Calculated properties

TmB2C2 (P4/mbm) was studied in r²SCAN, where its wavelength (dip in reflectance) equals 440 nm and its reflectance (dip in reflectance) equals 21 %. Within r²SCAN, Cu2InSn2 (C2/c) is found to have a width of hyperbolic range of 0.00 eV and a mean interband ε2 from 800 to 2500 nm of 79. NiPt (C2/m) was studied in r²SCAN, where its formation energy equals -0.10 eV per atom. In experiments on NiPt (P4/mmm), the formation enthalpy is -19 kJ/mol, or -0.096 eV/atom (298 K, calorimetry). Within r2SCAN+rVV10 shifted to the HSE06 gap, Rb2PbPuBr8 (P2/m) is found to have a refractive index at long wavelengths of 1.93, an electronic permittivity of 3.74, a refractive index at 589 nm of 1.89, a birefringence at long wavelengths of 0.118, a birefringence at 589 nm of 0.403 and an onset of direct absorption at 1 per μm of 1.37 eV. BiMn2O2(AsO4) (Pnma) was studied in r2SCAN+U, where its field gradient Vzz (Bi) equals -44.2 ×10²¹ V/m², its field gradient's asymmetry (Bi) equals 0.41, its quadrupole coupling size (Bi) equals 451 MHz, its highest NQR line (Bi) equals 74.1 MHz, its field gradient Vzz (As) equals -1.32 ×10²¹ V/m² and its field gradient's asymmetry (As) equals 0.66. Within r²SCAN, Ni3AuSi6 (R-3m) is found to have a calculated band gap with spin-orbit coupling of 0.00 eV. Within r2SCAN+U, AgCoPdO4 (Imma) is found to have a mean Bader basin volume (Ag) of 17.8 Å³, a mean Bader basin volume (Co) of 7.5 Å³, a mean Bader basin volume (Pd) of 11.9 Å³ and a mean Bader basin volume (O) of 10.4 Å³. Within r2SCAN+rVV10, C10H8I3N2Sb (P-1) is found to have an elastic constant (C45) of -1.8 GPa, an elastic constant (C46) of -1.2 GPa and an elastic constant (C56) of 0.3 GPa. Within r²SCAN, Mn2Fe4GeSi (R-3m) is found to have a states at the Fermi level of 0.53 per eV per atom. SrLaMnTiO6 (P2/c) was studied in r2SCAN+U, where its nearest neighbours (Ti–O) equals 1.92 Å, its nearest neighbours (Mn–O) equals 1.96 Å, its nearest neighbours (La–O) equals 2.47 Å and its nearest neighbours (Sr–O) equals 2.53 Å. Within r2SCAN+U, CoCrO4 (I4_1md) is found to have an interband ε2 (3 eV) of 6.1 and an interband ε2 (5 eV) of 7.8. Within r²SCAN, RhPt3Sb8 (R-3) is found to have a field gradient Vzz (Rh) of -3.08 ×10²¹ V/m² and a field gradient's asymmetry (Rh) of 0.00.